Task: estimate the MACE-MPA-0 (machine-learned potential) result for ordered K0.5Li0.5TaO3 (R3) (under 3 GPa pressure).
Answer: cell volume per atom 12.4 A^3/atom

Q: What does DFT-PBEsol give for NiAs-type NiTe?
A: The density of states N(E) averaged over approximately EF ± 0.2 eV is 0.588 states/eV per atom, the average vF is 5.023 10⁵ m/s, the Drude plasma energy ħω_p averaged over directions is 6.011 eV, the free-carrier plasma energy in the ab plane is 5.647 eV, the ωp ∥ c is 6.679 eV and the orientationally averaged ρλ figure of merit is 8.133 10⁻¹⁶ Ω m².

Q: What does vdW-DF-cx give for ordered Ge0.5Si0.5O2 (C2) (-2.4% equibiaxial strain in (001))?
A: The calculated bandgap is 4.16 eV.

Q: What does DFT-PBE give for AlCu6Ir (R-3m)?
A: The density of states N(E) averaged over approximately EF ± 0.2 eV is 0.503 states/eV per atom.

Task: estimate the DFT-PBE result for AsBrHg2 (P3m1).
Answer: a 4.221 Å, unit cell dimension c 7.561 Å, density ρ 7.915 g/cm³ and mean NN distance 2.796 Å

Q: What does DFT-PBEsol give for MgO3Zn2 (Imm2) (+2.4% axial strain in the [001] direction)?
A: The calculated direct band gap is 1.357 eV.
In the lab, MgO3Zn2 (alloy, P63mc) shows a band gap of 3.99 eV (film, optical transmission).

Task: estimate the DFT-PBEsol result for HgPbPt10Si2 (Pmmm) (-1.5% equibiaxial strain in (100)).
Answer: a 4.033 Å, length of lattice vector b 7.053 Å, unit cell dimension c 7.791 Å, density ρ 18.09 g/cm³, mean NN distance 2.536 Å and shortest Pt–neighbor distance in the first coordination shell 2.406 Å

Task: estimate the DFT-PBEsol result for CrHfN3Ti (I4mm) ([110]–[001] shear strain: +2.25%).
Answer: mean NN distance 2.037 Å, shortest N–neighbor distance in the first coordination shell 1.957 Å and distance from N to its farthest first-shell neighbor 2.295 Å

Q: What does DFT-r2SCAN give for ordered ZnS0.25Se0.25Te0.5 (P3m1)?
A: The E_form is -0.68 eV atom⁻¹.

Task: estimate the SCAN result for CNNb2 (P4/mmm).
Answer: cell volume per atom 11.2 A^3/atom

Q: What does DFT-PBE give for InAl4P3As2 (R3m) (+1.6% biaxial strain in the (0001) plane)?
A: The calculated bandgap is 1.46 eV.

Q: What does AM05 give for Ba2HfNbO6 (P4/mmm)?
A: The density of states N(E) averaged over approximately EF ± 0.2 eV is 0.213 states/eV per atom.

Task: estimate the vdW-DF result for Br2MnO2Ti (Pmm2) ((001) in-plane biaxial strain of +2%, no out-of-plane cell relaxation).
Answer: magnetic moment 0.83 μ_B/atom

Q: What does PET-OMat-S (machine-learned potential) give for Sc (Fm-3m)?
A: The GH is 20.46 GPa, the aggregate Young's modulus Y (VRH) is 53.90 GPa, the c11 is 63.31 GPa, the c12 is 42.00 GPa, the c44 is 31.62 GPa and the Poisson's ratio (Hill) is 0.317.
In experiments on Sc (P63/mmc), the Poisson's ratio is 0.279 (polycrystal, 295 K). In experiments on Sc (hexagonal, P63/mmc), the shear modulus is 29.1 GPa and the Young's modulus is 74.4 GPa.

Task: estimate the PET-OMat-S (machine-learned potential) result for Zn6SeS2Te3 (P31m).
Answer: lowest optical-branch frequency at the BZ center (negative for an imaginary mode) 45.45 1/cm

Q: What does DFT-PBE give for CsCl-type BrK (remark: without LO-TO splitting)?
A: The highest phonon wavenumber at q = 0 (without LO–TO splitting) is 76 1/cm.
When BrK (Fm-3m) is measured, the highest zone-centre phonon is 115 cm⁻¹ (film, far-infrared transmission).

Q: What does DFT-PBEsol give for WTiO4 (Cmmm) (+1% uniaxial strain along [010])?
A: The distance from Ti to its farthest first-shell neighbor is 2.014 Å and the mean strain normal to the load axis is -0.179 %.

Q: What does r2SCAN+rVV10 give for BiIr2NbS8 (Pmn2_1) (remark: doubtful: it includes the strain energy of another functional's geometry)?
A: The E_form is -0.64 eV atom⁻¹.

Task: estimate the PET-OMat-S (machine-learned potential) result for ordered Ta0.4Nb0.6C (P-6m2).
Answer: c44 53.13 GPa, Poisson's ratio (Hill) 0.338, longitudinal wave velocity of the polycrystalline aggregate 6.359 km s⁻¹, transverse sound velocity vt of the polycrystalline aggregate 3.147 km s⁻¹ and elastic-constant Debye temperature TD 463.2 K

Task: estimate the DFT-PBE result for AsB3In3P5 (P3m1) (-1% axial strain in the [0001] direction).
Answer: a 3.705 Å, unit cell dimension c 18.95 Å, density ρ 4.473 g/cm³, mean NN distance 2.187 Å, shortest P–neighbor distance in the first coordination shell 1.952 Å and distance from P to its farthest first-shell neighbor 2.476 Å

Q: What does SevenNet-l3i5 (machine-learned potential) give for ZrVN2 (P-3m1) (remark: without LO-TO splitting)?
A: The highest phonon wavenumber at q = 0 (without LO–TO splitting) is 544 1/cm.

Task: estimate the DFT-PBE result for O4ScTlZn (R3m).
Answer: elastic-constant Debye temperature TD 358.0 K

Task: estimate the PBE+U result for Mn5Na2O14Si4 (P1).
Answer: a 5.639 Å, length of lattice vector b 7.834 Å and unit cell dimension c 8.398 Å

Q: What does DFT-PBE give for CaPdCoAs2 (I-4m2)?
A: The density of states N(E) averaged over approximately EF ± 0.4 eV is 0.640 states/eV per atom and the maximum site-projected spin moment is 1.208 μ_B.

Q: What does DFT-PBE give for zincblende AlP ((110) in-plane biaxial strain of +2.4%, no out-of-plane cell relaxation) (remark: without LO-TO splitting)?
A: The highest phonon wavenumber at q = 0 (without LO–TO splitting) is 408 1/cm.
In the lab, unstrained AlP (F-43m) shows a zone-centre TO phonon of 54.6 meV (300 K).

Task: estimate the DFT-PBEsol result for ordered Y3In0.5Al0.5N4 (C2/m) (+1.5% axial strain in the [100] direction).
Answer: a 22.00 Å, length of lattice vector b 3.371 Å, unit cell dimension c 5.829 Å, density ρ 6.073 g/cm³, mean NN distance 2.335 Å and shortest Al–neighbor distance in the first coordination shell 2.211 Å

Q: What does HSE06@PBE give for HfO2 (Pca2_1) (+2% strain along [100], no Poisson relaxation)?
A: The calculated direct band gap is 6.523 eV.
Experimentally, unstrained HfO2 (monoclinic, P21/c) has a smallest direct gap of 5.61 eV (powder, 300 K, diffuse reflectance).

Task: estimate the DFT-PBE result for AgGeMgZn (F-43m).
Answer: density of states N(E) averaged over approximately EF ± 0.2 eV 0.454 states/eV per atom and average vF 9.924 10⁵ m/s

Q: What does DFT-r2SCAN give for ordered Hf0.5Ti0.5N (Pmmn)?
A: The density of states N(E) averaged over approximately EF ± 0.2 eV is 0.361 states/eV per atom.

Task: estimate the MACE-MPA-0 (machine-learned potential) result for Ir2NiCoAl8 (C222) (remark: without LO-TO splitting).
Answer: highest phonon wavenumber at q = 0 (without LO–TO splitting) 357 1/cm

Q: What does DFT (LDA) give for ordered Ba0.5Sr0.5HfO3 (Amm2) (+1% equibiaxial strain in (001))?
A: The electron effective mass is 0.45 m_0.

Q: What does TPSS give for ordered PbHf0.5Ti0.5O3 (Pmm2) (remark: doubtful: it includes the strain energy of another functional's geometry)?
A: The E_form is -2.50 eV atom⁻¹.